Calculated properties

| Formula | Space group | System | Method | Remark | Result | lab value |
|---|---|---|---|---|---|---|
| cerium-doped zinc blende Zn0.67Mg0.33O, 4.17% of cation sites, with vacancy compensation on 4.17% of cation sites | - | σ = 0, single SQS configuration, Zn28Mg16Ce2O48 | DFT (LDA) | not checked against measurements | a lattice parameter 4.514 Å | - |
| magnesium and tin co-doped AlN, rocksalt phase, at 25% and 25% of the cation sites, respectively | - | σ = 0, single SQS configuration, Al24Mg12Sn12N48 | DFT (LDA) | not checked against measurements | a lattice parameter 4.238 Å | - |
| layered hexagonal (held flat) AlN with Mg on 12.5% of the cation sites and Hf on 12.5% of the cation sites, with the dopants filling whole columns along c | - | fully relaxed Al36Mg6Hf6N48 supercell | DFT-PBEsol | not checked against measurements | a lattice parameter 3.376 Å; c lattice parameter 4.290 Å | - |
| calcium and germanium co-doped GaN, rocksalt phase, at 4.17% and 4.17% of the cation sites, respectively | - | σ = 0, single SQS configuration, Ga44Ca2Ge2N48 | DFT-PBEsol | not checked against measurements | a lattice parameter 4.248 Å | - |
| gallium-doped rocksalt Zn0.67Mg0.33O, dopant site fraction 4.17%, compensating cation-vacancy site fraction 2.08% | - | σ = 0, single SQS configuration, Zn29Mg16Ga2O48 | DFT-PBEsol | not checked against measurements | a lattice parameter 4.244 Å | - |
| C-substituted perovskite BaTiO3 (1 C on Ti sites per 8 formula units) | - | equilibrium R3m lattice, pseudocubic axes a, b, c from shortest to longest | DFT-PBEsol | not checked against measurements; functionals give different forms of the perovskite cell | unit cell parameter a 4.005 Å; lattice constant b 4.005 Å; unit cell parameter c 4.005 Å; volume per formula unit 64.23 Å^3; mean bridging-anion bond angle between neighbouring octahedra 167.5 degrees; maximum angular distortion of the unit cell from 90° 0.7 degrees | - |
| perovskite SrHfO3 with 2 Na for Sr and 1 O vacancy in 8 formula units | - | lowest arrangement found, stress-free, space group Pm, pseudocubic axes a ≤ b ≤ c | r2SCAN+rVV10 | not checked against measurements | unit cell parameter a 4.043 Å; lattice constant b 4.060 Å; unit cell parameter c 4.084 Å; volume per formula unit 67.03 Å^3; mean bridging-anion bond angle between neighbouring octahedra 157.0 degrees; maximum angular distortion of the unit cell from 90° 0.4 degrees | - |
| zinc blende Al0.75Sc0.25N with Zn on 8.33% of the cation sites and Ti on 8.33% of the cation sites | - | stress-free, one quasi-random Al28Sc12Ti4Zn4N48 cell | DFT-PBEsol | not checked against measurements | a lattice parameter 4.525 Å | - |
| planar-constrained hexagonal h-GaN with 8.33% of the cations replaced by Be and 8.33% by Sn | - | σ = 0, single SQS configuration, Ga40Be4Sn4N48 | DFT-r2SCAN | not checked against measurements | a lattice parameter 3.285 Å; c lattice parameter 4.851 Å | - |
| anatase cell of 16 TiO2 units in which tungsten replaces 1 of the titanium atoms and nitrogen replaces 2 of the oxygen atoms | - | stress-free Pm cell, most stable ordering found, in the frame of the ideal anatase cell with a ≤ b | r2SCAN+rVV10 | not checked against measurements | unit cell parameter a 3.765 Å; lattice constant b 3.817 Å; unit cell parameter c 9.522 Å; volume per formula unit 34.21 Å^3; maximum angular distortion of the unit cell from 90° 0.4 degrees | - |
| MgF2 | P42/mnm, No. 136 | rutile-type | DFT-PBEsol | - | unit-cell parameter a 4.632 Å; unit-cell parameter c 3.056 Å | a = 4.623, c = 3.052 Å (tetragonal, 298 K) |
| Ti5Si3 | P63/mcm | Mn5Si3-type structure | DFT-PBEsol | - | unit-cell parameter a 7.407 Å; unit-cell parameter c 5.069 Å | a = 7.45, c = 5.12 Å (D8_8) |
| planar-constrained hexagonal h-AlN with 16.7% of the cations replaced by Zn and 16.7% by Ti | - | +1% biaxial strain relative to the wurtzite phase's (0001) plane, one Al32Zn8Ti8N48 SQS cell | DFT-PBEsol | not checked against measurements | a lattice parameter 3.200 Å; c lattice parameter 4.452 Å | - |
| a (100) superlattice of anatase TiO2 and HfO2 | - | 2 and 1 cation planes in turn, stress-free, space group Imma, the ideal anatase cell's axes | DFT-PBEsol | not checked against measurements; functionals give different space groups | unit cell parameter a 3.837 Å; lattice constant b 3.869 Å; unit cell parameter c 9.883 Å; volume per formula unit 36.68 Å^3 | - |
| calcium and germanium co-doped zinc blende AlN, 25 at.% Ca and 25 at.% Ge on the cation sublattice | - | σ = 0, single SQS configuration, Al24Ca12Ge12N48 | DFT-PBEsol | not checked against measurements | a lattice parameter 4.599 Å | - |
| Cu2Lu | Imma, No. 74 | - | DFT-r2SCAN | - | unit-cell parameter a 4.2166 Å; lattice constant b 6.5895 Å; unit-cell parameter c 7.1609 Å | - |
| planar-constrained hexagonal h-ZnO with 4.17% of the cations replaced by Na and 4.17% by Y | - | σ = 0, single SQS configuration, Zn44Na2Y2O48 | DFT-r2SCAN | not checked against measurements | a lattice parameter 3.454 Å; c lattice parameter 4.498 Å | - |
| rock salt AlN with As on 8.33% of the anion sites | - | fully relaxed Al48N44As4 supercell | DFT-PBEsol | not checked against measurements | a lattice parameter 4.215 Å | - |
| AlFe | Pm-3m, No. 221 | - | DFT-r2SCAN | a lower, probably false magnetic state was set aside | unit-cell parameter a 2.840 Å | a = 2.91 Å (diffraction) |
| ZnO with 8.33% cation-site Be doping in the layered-hexagonal (h-BN-type) phase, layers held planar | - | 0% biaxial strain relative to the wurtzite phase's (0001) plane, one Zn44Be4O48 SQS cell | DFT-r2SCAN | not checked against measurements | a lattice parameter 3.188 Å; c lattice parameter 4.977 Å | - |
| magnesium and hafnium co-doped zinc blende Al0.75Sc0.25N, 8.33 at.% Mg and 8.33 at.% Hf on the cation sublattice | - | σ = 0, single SQS configuration, Al28Sc12Hf4Mg4N48 | DFT-r2SCAN | not checked against measurements | a lattice parameter 4.572 Å | - |
| planar-constrained hexagonal h-GaN with 2.08% of the cations replaced by Li and 4.17% by Ti | - | σ = 0, single SQS configuration, Ga45Ti2LiN48 | DFT (LDA) | not checked against measurements | a lattice parameter 3.284 Å; c lattice parameter 4.647 Å | - |
| strontium and hafnium co-doped GaN, rocksalt phase, at 4.17% and 4.17% of the cation sites, respectively | - | σ = 0, single SQS configuration, Ga44Sr2Hf2N48 | DFT-r2SCAN | not checked against measurements | a lattice parameter 4.293 Å | - |
| Zn0.67Mg0.33O, layered hexagonal, buckling suppressed by constraint, Sc dopant on 12.5% and compensating V_cation on 6.25% of cation sites | - | σ = 0, single SQS configuration, Zn23Mg16Sc6O48 | DFT-PBEsol | not checked against measurements | a lattice parameter 3.492 Å; c lattice parameter 4.348 Å | - |